Benchmark for GdSeF (P4/nmm)

Lattice constant a: calculated: DFT (PBEsol) 3.885 Å | lab: 3.93 Å (powder XRD)
Lattice constant c: calculated: DFT (PBEsol) 7.054 Å | lab: 7.08 Å (powder XRD)